First-principles data

* wurtzite InN, under uniaxial strain of +2.4% in the [11-20] direction: PBE+SOC volume 16 Å³/atom [experiment: unstrained InN (P63mc): volume = 15.39 Å³/atom (diffraction)]
* tetragonal CaNi2As2 (I4/mmm): PET-OMAD-S (machine-learned potential) (remark: without LO-TO splitting) highest zone-center phonon 247 cm-1
* TaNbC2 (P-6m2): DFT (r2SCAN) density of states within about 0.2 eV of the Fermi level 0.421 states/eV per atom, mean Fermi velocity 6.291 10⁵ m/s, Drude plasma energy (mean over directions) 6.348 eV, Drude plasma energy (in the basal plane) 5.595 eV, Drude plasma energy (along c) 7.634 eV, resistivity times mean free path, ρλ (mean over directions) 9.030 10⁻¹⁶ Ω m²
* tetragonal SnGeSi4 (I-4m2), +4.5% biaxial strain parallel to (001), zero out-of-plane strain: PET-OMAD-S (machine-learned potential) energy relative to the unstrained cell 42.41 meV/atom, mean in-plane stress, positive in tension 6.100 GPa
* trigonal NbTiCN (P3m1): DFT (r2SCAN) (remark: without LO-TO splitting) highest zone-center phonon 609 cm-1
* Zr2N2S (P-3m1), at 4 GPa: DFT (PBEsol) lowest optical phonon at the zone centre (negative if imaginary) 165.1 cm⁻¹, mean lattice thermal conductivity at 300 K 18.70 W/(m K), lattice thermal conductivity across the c axis at 300 K 22.15 W/(m K), lattice thermal conductivity along the c axis at 300 K 11.81 W/(m K), mean lattice thermal conductivity at 300 K with a single isotope of each element 19.78 W/(m K)
* rock-salt CaS (Fm-3m), +2.4% biaxial strain in the (001) plane, other dimensions held: DFT (LDA) energy relative to the unstrained cell 12.96 meV/atom, mean in-plane stress, positive in tension 3.721 GPa
* hcp Ba (P63/mmc): PET-MAD-S 1.6 (machine-learned potential) energy relative to the bcc structure 28.16 meV/atom